DFT results

crystal & symmetry & case & theory & remark & result & lab value \\
\hline
h-BN & P63/mmc, hexagonal & - & DFT (LDA) & without LO-TO splitting & top zone-centre optical mode 1396 cm^-1 & highest zone-centre phonon 1366 cm⁻¹ (hexagonal, AA' stacking, Raman spectroscopy) \\
smithsonite (ZnCO3) & R-3c & - & DFT-PBEsol & without LO-TO splitting & top zone-centre optical mode 1405 cm^-1 & highest zone-centre phonon 1408 cm⁻¹ (powder, Raman) \\
monoclinic GaInSeTe & Cm, monoclinic & - & PET-OMat-S (machine-learned potential) & - & mean atomic volume 27 Å³/atom & - \\
WNbP2Br2 & P-6m2 & - & DFT-PBE & - & theoretical energy gap 0.0 eV & - \\
rhombohedral Al3In2P2As3 & R3m, rhombohedral & - & DFT-r2SCAN & - & effective mass of electrons 0.36 mₑ & - \\
orthorhombic Ta2NbZrSi4 & Pmmm, orthorhombic & P = 3 GPa & DFT-PBEsol & - & average DOS within approximately ±0.2 eV of the Fermi level 0.457 states/eV per atom & - \\
rhombohedral Ga2MgO4 & R3m, rhombohedral & - & DFT-PBE & - & bulk modulus B0 162 GPa & Ga2MgO4 (spinel, Fd-3m): bulk modulus 192 GPa (single crystal, 298 K, calculated from measured stiffnesses) \\
Cd3Hg2S3Se2 & R3m & -1% biaxial strain in the (0001) plane & Stillinger-Weber (force field) & - & strain-induced change in total energy 1.935 meV atom⁻¹; mean in-plane stress (negative in compression) -1.206 GPa & - \\
hexagonal Ni3Pd3GeSi2 & P-6, hexagonal & +2.4% (0001) biaxial strain & DFT-PBEsol & - & strain along the (0001) plane normal -3.590 % & - \\
hexagonal BiHf6Sb & P-6m2, hexagonal & - & DFT-PBE & - & crystallographic density Dx 13.12 g/cm^3; average distance from each atom to its closest neighbor 3.093 Å; unit cell dimension a 6.277 Å; unit cell dimension c 5.199 Å; average Hf-site bond length (12 nearest neighbors) 3.150 Å & - \\
Cs3Na2Cl5 & P4/mmm & - & r2SCAN+D4 & - & theoretical energy gap 5.1 eV & - \\
α-quartz SiO2 & P3221, trigonal & -2.4% strain applied along the [0001] axis & PBE+D3 & - & mean atomic volume 12 Å³/atom & unstrained SiO2 (P3221): volume 12.56 Å³/atom (diffraction) \\
orthorhombic Ga4As3Sb & Amm2, orthorhombic & - & DFT-PBEsol & - & mean atomic volume 24 Å³/atom & - \\
tetragonal SnZnAg2S4 & I-42m, tetragonal & (100) plane strained biaxially by +2.4%, remaining dimensions unchanged & HSE06@PBE & - & theoretical energy gap 1.1 eV & - \\
hexagonal TlCr3Te3 & P63/m, hexagonal & - & DFT-PBEsol & - & theoretical energy gap 0.0 eV & - \\
monoclinic VTaS5 & Pm, monoclinic & - & DFT-PBEsol & - & d_avg (S site to first-shell neighbours) 2.380 Å & - \\
rhombohedral BiAs & R3m, rhombohedral & - & revPBE & - & mean atomic volume 30 Å³/atom & - \\
trigonal NbTa2C3 & P-3m1, trigonal & P = 1.5 GPa & DFT-PBE & - & unit cell dimension a 3.164 Å; unit cell dimension c 7.745 Å; crystallographic density Dx 12.14 g/cm^3; average distance from each atom to its closest neighbor 2.229 Å; distance from niobium to the closest atom in its first coordination shell 2.246 Å; longest Nb bond length in the first coordination shell 2.246 Å & - \\
tetragonal rutile SnO2 & - & -0.75% (110) biaxial strain & rigid-ion Morse (force field) & - & mean atomic volume 12 Å³/atom & unstrained SnO2 (P42/mnm): volume 11.92 Å³/atom (diffraction) \\
Ti2NbCo9 & Cmmm & +1.2% uniaxial strain along [100] & DFT-r2SCAN & - & unit cell dimension a 5.097 Å; cell parameter along the b axis 15.11 Å; unit cell dimension c 3.540 Å; crystallographic density Dx 8.761 g/cm^3; average distance from each atom to its closest neighbor 2.500 Å; distance from niobium to the closest atom in its first coordination shell 2.535 Å & - \\
beta-Ni2ThP2 & - & (100) plane strained biaxially by +2.25%, remaining dimensions unchanged & DFT (LDA) & - & average DOS within approximately ±0.2 eV of the Fermi level 0.473 states/eV per atom & - \\
tetragonal Nb2NaCsO6 & P4/mmm, tetragonal & - & DFT-PBE & - & theoretical energy gap 1.5 eV & - \\
monoclinic LiAuTe4 & P2/c, monoclinic & keeping the AuAgTe4 lattice & DFT-r2SCAN & - & average distance from each atom to its closest neighbor 2.700 Å; average Li-site bond length (6 nearest neighbors) 3.040 Å & - \\
monoclinic NbTa2TiC4 & C2/m, monoclinic & +1% strain applied along the [100] axis & DFT-r2SCAN & - & unit cell dimension a 10.51 Å; cell parameter along the b axis 3.135 Å; unit cell dimension c 5.431 Å; crystallographic density Dx 10.38 g/cm^3; average distance from each atom to its closest neighbor 2.204 Å; distance from carbon to the closest atom in its first coordination shell 2.193 Å & - \\
monoclinic InB5P6 & Cm, monoclinic & - & DFT-r2SCAN & - & E_form -0.2 eV atom⁻¹ & - \\
monoclinic HfK2F6 & C2/c, monoclinic & -1% (001) biaxial strain & DFT-PBEsol & doubtful & hole eff. mass (directional harmonic avg.) 7.370 mₑ & - \\
PtTe2 & - & sheet & DFT-HSE06 & - & CBM depth below vacuum 4.0 eV & - \\
Mo3Ag & P2/m & - & PET-OMAD-S (machine-learned potential) & - & bulk modulus B0 220 GPa & - \\
B2 CoAl & Pm-3m & - & DFT-PBEsol & - & mean atomic volume 11 Å³/atom & - \\
tetragonal Zr2BiAuO6 & P4/mmm, tetragonal & P = 3 GPa & DFT-PBE & - & mean atomic volume 14 Å³/atom & - \\
rhombohedral HfTaC2 & R-3m, rhombohedral & - & DFT-PBE & - & average DOS within approximately ±0.2 eV of the Fermi level 0.274 states/eV per atom; Fermi velocity averaged over the Fermi surface 7.533 10⁵ m/s & - \\
tetragonal NbVO4 & P-4m2, tetragonal & P = 6 GPa & DFT-PBE & - & average DOS within approximately ±0.2 eV of the Fermi level 0.267 states/eV per atom; spin polarisation near the Fermi level 80.96 %; max. atomic spin moment ms 1.584 Bohr magnetons & - \\